Simulation summary

Calculations on Nb$_2$P (Pnma) with PET-OMat-S (machine-learned potential) yield a shear modulus (Hill average) of 88.05 GPa, a Young's modulus (Hill average) of 229.5 GPa, a Poisson's ratio (Hill average) of 0.303, a longitudinal speed of sound in a polycrystal of 6.459 km/s, a transverse speed of sound in a polycrystal of 3.432 km/s and an elastic Debye temperature of 452.6 K.
Calculations on CuRu$_9$Fe$_2$ (P4/mmm) (+0.75% (001) biaxial strain) with MACE-MPA-0 (machine-learned potential) yield an energy relative to the unstrained cell of 1.662 meV/atom and a mean in-plane stress, positive in tension of 2.622 GPa.
Calculations on orthorhombic TiAlO3 (No. 62) (+4.5% biaxial strain in the (001) plane, other dimensions held) with PBEsol yield a density of states within about 0.4 eV of the Fermi level of 0.445 states/eV per atom, a spin polarisation near the Fermi level of 98.43 %, a largest spin moment on one atom of 0.909 μB, an energy relative to the unstrained cell of 52.27 meV/atom and a mean in-plane stress, positive in tension of 19.02 GPa.
With SevenNet-0 (machine-learned potential), we obtain for Zr$_2$S$_3$ (C2/m) a volume of 20.6 Å³/atom.
Calculations on FeTe (Fm-3m) with PBEsol (remark: not the ground state; doubtful) yield a volume of 19.5 Å³/atom. As measured, FeTe (P63/mmc) has a volume of 17.67 Å³/atom (diffraction).
Calculations on Cr$_2$Nb$_2$WN$_5$ (Imm2) with r2SCAN (remark: doubtful: it includes the strain energy of another functional's geometry) yield a formation energy of -0.79 eV/atom.
Calculations on Zr$_2$La$_2$O$_7$ (C2/m) (+3% (001) biaxial strain) with r2SCAN yield an energy relative to the unstrained cell of 14.25 meV/atom and a mean in-plane stress, positive in tension of 4.112 GPa.
Calculations on Sr2Mn4Si3Ge (Amm2) (at 4 GPa) with HSE06 yield a theoretical band gap of 0.00 eV.
Calculations on Al$_4$NiMn$_3$ (C2/m) with r2SCAN yield a density of 5.187 g/cm³, a mean distance to the nearest neighbour of 2.519 Å, a lattice constant a of 8.356 Å, a lattice constant b of 6.129 Å, a lattice constant c of 9.166 Å and a β of the conventional cell of 115.3 °.
Calculations on W$_2$CaBa$_3$O$_6$F$_8$ (P1) with LDA yield a theoretical band gap of 3.81 eV.
With r2SCAN, we obtain for CuHg2AlTe4 (Pmn21) (-2% uniaxial strain along [100]) a longest distance from Al to its first shell of neighbours of 2.638 Å and a mean transverse strain of 0.592 %.
With rMS-RPBEl, we obtain for HfSTe (R-3m) a density of states within about 0.2 eV of the Fermi level of 0.186 states/eV per atom.
With MACE-MPA-0 (machine-learned potential), we obtain for NiRu$_3$Ge$_4$ (Pm) a bulk modulus of 150 GPa.
With r2SCAN+D3(BJ), we obtain for AsNS$_2$Cl$_6$ (Immm) a mean electron effective mass of 0.62 m_e.
With PBEsol, we obtain for IrMn$_2$ (C2/m) (at p = 6 GPa) a density of states within about 0.2 eV of the Fermi level of 0.975 states/eV per atom.
Calculations on Mo$_2$Ba$_3$O$_9$ (R-3m) with PBEsol yield a shear modulus (Hill average) of 58.24 GPa, a Young's modulus (Hill average) of 147.9 GPa, an elastic constant C11 of 213.1 GPa, an elastic constant C12 of 72.32 GPa and an elastic constant C13 of 59.54 GPa.
Calculations on PtRbCsH$_4$ (I-4m2) (uniaxial [100] strain of -1%) with PBEsol yield an energy relative to the unstrained cell of 0.069 meV/atom and a uniaxial stress, positive in tension of -0.102 GPa.
Calculations on Hf4NbC5 (I4/m) with SevenNet-l3i5 (machine-learned potential) yield a shear modulus (Hill average) of 172.0 GPa, a Young's modulus (Hill average) of 420.9 GPa, an elastic constant C11 of 510.6 GPa, an elastic constant C12 of 132.9 GPa, an elastic constant C13 of 116.9 GPa and an elastic constant C33 of 528.5 GPa.
Calculations on monoclinic CoGe with PBEsol yield a volume of 12.8 Å³/atom.
Calculations on Cu2CdSnSeTe3 (P1) with vdW-DF2 (remark: doubtful: it includes the strain energy of another functional's geometry) yield an energy relative to the Cm order of 1.497 meV/atom.
With HSE06+BSE, we obtain for trirutile Ta$_2$ZnO$_6$ (+1% (100) biaxial strain) a reflectance at 589 nm of 16.92 % and a refractive index at 589 nm of 2.398.
With PBEsol, we obtain for Sc$_4$Cu$_4$Se$_7$S (Imm2) (lattice fixed to that of Cu$_4$In$_4$Se$_7$S) a mean electron effective mass of 0.42 m_e.
With optB86b-vdW, we obtain for CoHfSi (R-3m) (remark: doubtful: it includes the strain energy of another functional's geometry) a formation energy of -0.39 eV/atom.
Calculations on Al$_5$FeRe$_4$ (P4/mmm) with PET-OMat-S (machine-learned potential) yield a volume of 13.9 Å³/atom.